Formula, Symmetry, Case, Functional, Remark, Result, experimental value
Lu2SiO5, P21/c, -, PET-OMat-S (machine-learned potential), -, volume 12.3 Å³ per atom, volume 12.04 Å³/atom (diffraction)
WS3, P4/nmm, -, PBEsol, -, bulk modulus 36 GPa, -
Cd2ZrHfO6, P4/mmm, -, MACE-MPA-0 (machine-learned potential), without LO-TO splitting, highest zone-center phonon frequency 767 cm⁻¹, -
GaSb, I-4m2, at 1 GPa, r2SCAN, -, change in volume -1.546 %, -
TiSiC2, P63mc, under biaxial strain of -3% in the (0001) plane, PBEsol, -, lowest optical phonon at the zone centre (negative if imaginary) 75.06 cm⁻¹, -
ordered SrZr0.5Ti0.5O3, I4/m, -, PET-MAD-S 1.6+D3(BJ) (machine-learned potential), -, volume 12.8 Å³ per atom, -
ErAuAl, F-43m, -, MACE-MPA-0 (machine-learned potential), without LO-TO splitting, highest zone-center phonon frequency 198 cm⁻¹, -
Ti3TaO8, Immm, -, r2SCAN, doubtful: it includes the strain energy of another functional's geometry, formation energy -3.26 eV per atom, -
Ge3C5, P-43m, -, PET-OMat-S (machine-learned potential), -, formation energy 0.65 eV per atom, -
BN, Fmm2, -, HSE06@PBE, -, computed smallest direct gap 5.901 eV, "BN (hexagonal layered, P63/mmc): smallest direct gap 6.36 eV (film, 300 K, photocurrent excitation spectroscopy)"
CoCu, P-6m2, -, PBEsol, -, volume 10.9 Å³ per atom, -
ordered W0.5Mo0.5S0.25Se1.75, P3m1, "(0001) biaxial strain, ε_∥ = -2.4%, ε_⊥ = 0", optB88-vdW, -, hole mass (harmonic mean over directions) 1.275 m_e, -
hexagonal NiSe, P63/mmc, -, LDA, doubtful: it includes the strain energy of another functional's geometry, energy relative to the R3m structure 49.05 meV/atom, -
Cd6S3SeTe2, P3m1, -, PBE, -, volume 30.0 Å³ per atom, -
TiSiO4, Cmmm, at 5 GPa, rigid-ion Morse (force field), -, shear modulus (Hill average) 141.6 GPa; Young's modulus (Hill average) 365.5 GPa, -
CuSbTe2, R-3m, -, PBE, -, density of states within about 0.2 eV of the Fermi level 0.337 states/eV per atom; mean Fermi velocity 7.927 10⁵ m/s, -
AlGaO3, R-3, "+3% biaxial strain in the (0001) plane, other dimensions held", PBEsol, -, mean distance to the nearest neighbour 1.929 Å; shortest distance from Al to its first shell of neighbours 1.922 Å; longest distance from Al to its first shell of neighbours 1.995 Å, -
ZnSiO3, R32, -, rSCAN, -, mean electron effective mass 0.32 electron masses, -
InAl2PAs2, I-4m2, -, PBE, -, hole mass (harmonic mean over directions) 0.205 m_e, -
Os, P63/mmc, at 7.5 GPa, PBE, -, computed band gap 0.00 eV, "Os (P63/mmc) at ambient pressure: band gap 0 eV (a metal, no gap)"
corundum-type Ga2O3, -, -2% uniaxial deformation along [0001], HSE06@PBE, -, computed band gap 4.46 eV, "unstrained Ga2O3 (α, corundum, R-3c): band gap 5.1 eV"
LiZr2NiIn, Cmmm, "(001) biaxial strain, ε_∥ = +1%, ε_⊥ = 0", PBE, -, "density of states within about 0.2 eV of the Fermi level 0.870 states/eV per atom; energy relative to the unstrained cell 1.472 meV/atom; mean in-plane stress, positive in tension 1.417 GPa", -
NiAs-type CrSb, -, at 10 GPa, PBEsol, -, volume 17.7 Å³ per atom, CrSb (P63/mmc) at ambient pressure: volume 19.88 Å³/atom (diffraction)
monoclinic ZrO2, P21/c, under biaxial strain of -1% in the (001) plane, rigid-ion Morse (force field), -, volume 11.7 Å³ per atom, unstrained ZrO2 (P21/c): volume 11.88 Å³/atom (diffraction)